{"compound": "Ba4ZrSe6", "space_group": "R-3c", "method": "HSE06", "calculated least direct gap [eV]": 2.39}
{"compound": "rhombohedral BiScO₃", "space_group": "#161", "method": "HSE06", "calculated least direct gap [eV]": 4.36}
{"compound": "wolframite-type MgWO4", "space_group": "P2/c", "observed": "band gap 4.06 eV (wolframite, monoclinic)", "method": "HSE06", "calculated least direct gap [eV]": 4.94}
{"compound": "orthorhombic RbBa₂AsO", "space_group": "#62", "method": "HSE06", "calculated least direct gap [eV]": 1.33, "calculated band gap with spin-orbit coupling [eV]": 1.30}